When Ba2PbSb2 [Cmc21] is calculated with PET-OMat-S (machine-learned potential) (remark: without LO-TO splitting), the highest Γ-point phonon frequency is 125 cm⁻¹.
We ran PBE+D3 on tetragonal lithium indate (-1.2% biaxial strain parallel to (001)) (remark: without LO-TO splitting) and found that its highest Γ-point phonon frequency is 560 cm⁻¹.
When PtTe2 [P-3m1] (-1.5% biaxial strain in the (10-10) plane) is calculated with PBE (remark: without LO-TO splitting), the highest Γ-point phonon frequency is 166 cm⁻¹.
We ran MACE-MPA-0 (machine-learned potential) on CrHTa [Amm2] (remark: without LO-TO splitting) and found that its highest Γ-point phonon frequency is 1399 cm⁻¹.
We ran PET-OMAD-S (machine-learned potential) on Ru4GeSi3 [R3] (remark: without LO-TO splitting) and found that its highest Γ-point phonon frequency is 425 cm⁻¹.
When a nanosheet of SeSnTe (in the unit cell of MoSeTe) is calculated with LDA (remark: without LO-TO splitting), the highest Γ-point phonon frequency is 168 cm⁻¹.
We ran PET-OMAD-S (machine-learned potential) on B11 CuTi (pressure: 2 GPa) (remark: without LO-TO splitting) and found that its highest Γ-point phonon frequency is 310 cm⁻¹.
When TaW [Cmmm] (uniaxially strained by -3% along [100]) is calculated with PET-OMAD-S (machine-learned potential) (remark: without LO-TO splitting), the highest Γ-point phonon frequency is 200 cm⁻¹.
When RuSiW [F-43m] is calculated with PBEsol (remark: without LO-TO splitting), the highest Γ-point phonon frequency is 319 cm⁻¹.
We ran MACE-MPA-0 (machine-learned potential) on AlGaInSb3 [Cm] (remark: without LO-TO splitting) and found that its highest Γ-point phonon frequency is 284 cm⁻¹.
We ran PBEsol on TiO2 (titania) [Fd-3m] (-2.25% biaxial strain parallel to (110)) (remark: without LO-TO splitting) and found that its highest Γ-point phonon frequency is 1011 cm⁻¹. Experiment gives unstrained TiO2 (rutile, P42/mnm) a highest zone-centre phonon of 826 cm⁻¹ (Raman-active B2g mode).
We ran PBE on PbSnTe2 [R-3m] (remark: without LO-TO splitting) and found that its highest Γ-point phonon frequency is 106 cm⁻¹. Measurements on Pb0.5Sn0.5Te (alloy, cubic rocksalt, Fm-3m) find a highest zone-centre phonon of 41.13 cm⁻¹ (300 K, inelastic neutron scattering).
When ordered Na0.5Li0.5AlO2 [C2/m] ([001], [010] shear strain component = +3.6%) is calculated with SevenNet-l3i5+D3(BJ) (machine-learned potential) (remark: without LO-TO splitting), the highest Γ-point phonon frequency is 690 cm⁻¹.
When Cs2AgAlI6 [P4/mmm] is calculated with PET-OMAD-S (machine-learned potential) (remark: without LO-TO splitting), the highest Γ-point phonon frequency is 303 cm⁻¹.
When F6GeKNa [F-43m] (-1.5% (001) biaxial strain, out-of-plane dimension fixed) is calculated with PBE (remark: without LO-TO splitting), the highest Γ-point phonon frequency is 615 cm⁻¹.
We ran PET-OMAD-S+D3(BJ) (machine-learned potential) on ordered W0.5Mo0.5Se2 [P-6m2] (+1.2% biaxial strain parallel to (0001)) (remark: without LO-TO splitting) and found that its highest Γ-point phonon frequency is 352 cm⁻¹.
When alpha-germanium monotelluride (+1% biaxial strain parallel to (0001)) is calculated with PBE (remark: without LO-TO splitting), the highest Γ-point phonon frequency is 137 cm⁻¹. In experiments on unstrained GeTe (rhombohedral ferroelectric, R3m), the highest zone-centre phonon is 127 cm⁻¹ (Raman scattering).
We ran PET-OMat-S (machine-learned potential) on FeMnO6Sb2 [R3] (remark: not the ground state; without LO-TO splitting) and found that its highest Γ-point phonon frequency is 605 cm⁻¹.
We ran PBEsol on ordered Sn0.5Ge0.5S0.5Te0.5 [R3m] (-3.6% biaxial strain parallel to (0001)) (remark: without LO-TO splitting) and found that its highest Γ-point phonon frequency is 207 cm⁻¹.
When HP3-silicon(IV) sulfide (uniaxially strained by -1.5% along [100]) is calculated with PBEsol (remark: without LO-TO splitting), the highest Γ-point phonon frequency is 542 cm⁻¹. As measured, unstrained SiS2 (bulk chain structure of edge-sharing tetrahedra, Ibam) has a highest zone-centre phonon of 630 cm⁻¹ (Raman).
We ran SevenNet-0 (machine-learned potential) on HfO4W [Pc] (remark: without LO-TO splitting) and found that its highest Γ-point phonon frequency is 584 cm⁻¹.
We ran PET-OMat-S (machine-learned potential) on TaSiC2 [Pm] (remark: without LO-TO splitting) and found that its highest Γ-point phonon frequency is 780 cm⁻¹.
When ordered HgSe0.5Te0.5 [R3m] is calculated with r²SCAN (remark: without LO-TO splitting), the highest Γ-point phonon frequency is 158 cm⁻¹.
When In3P2Sb [I-4m2] (-1.5% biaxial strain parallel to (110)) is calculated with PET-OMat-S (machine-learned potential) (remark: without LO-TO splitting), the highest Γ-point phonon frequency is 287 cm⁻¹. In the lab, In3P2Sb (alloy, F-43m) shows a highest zone-centre phonon of 295 cm⁻¹ (film, room-temperature Raman scattering).